We ran PBEsol on NiAs-type BiNi and found that its cell volume per atom is 18.9 Å^3/atom.

When BaScO2F (space group P4/mmm) is calculated with HSE06+D3, the cell volume per atom is 14.0 Å^3/atom.

Experimentally, AgGa (Pm-3m) has a volume of 15.94 Å³/atom (diffraction). When AgGa (space group R-3m, rhombohedral) is calculated with r2SCAN, the cell volume per atom is 17.0 Å^3/atom.

When Li4Mg2AlSi (space group P3m1) is calculated with r2SCAN, the net magnetic moment μ is 0.00 μB/atom.

When Nb4NiP (space group P4/mcc) is calculated with r2SCAN+rVV10, the maximum directional plasma frequency ω_p,max is 3.46 eV and the largest minus smallest principal plasma frequency is 0.81 eV.

When CsO7P2Y (space group P21/c, monoclinic) is calculated with HSE06, the computed minimum direct band gap is 6.97 eV.

We ran r2SCAN+rVV10 on CdSn2Br6 (space group R-3m) and found that its lowest optical phonon frequency ω_opt(Γ) is 16 cm^-1, its top of the phonon spectrum at Γ with the LO–TO correction applied is 185 cm^-1 and its mean polar phonon frequency is 51 cm^-1.

We ran HSE06+D3 on ordered Sr0.5Ca0.5Se0.5S1.5 (space group C2, monoclinic) and found that its computed E_gap is 1.90 eV.

We ran r2SCAN on Br2CsGaO (space group Pbcm, orthorhombic) and found that its mass density is 4.25 g/cc, its energy above the lowest-energy combination of other phases is 79 meV per atom and its cohesive energy E_c is 3.53 eV atom⁻¹.

When BiO4Ta (Pnna) is measured, the volume is 13.72 Å³/atom (diffraction). We ran HSE06 on BiO4Ta (space group C2/c, monoclinic) and found that its cell volume per atom is 13.2 Å^3/atom.

When BaMg2Cd4 (space group I4/mmm) is calculated with the learned potential PET-MAD, at its own relaxed structure and not DFT's, the mean atomic volume of the MLFF-optimized structure is 25.05 Å^3/atom, the ML-potential energy of formation for structures optimised with the same potential is -0.255 eV atom⁻¹ and the formation energy with respect to competing phases, with relaxations and energies from the same ML interatomic potential is 6 meV per atom.

When BaSb2Sr2 (space group P-3m1, trigonal) is calculated with r2SCAN+rVV10, the mass density is 4.39 g/cc, the energy above the lowest-energy combination of other phases is 7 meV per atom and the cohesive energy E_c is 3.60 eV atom⁻¹.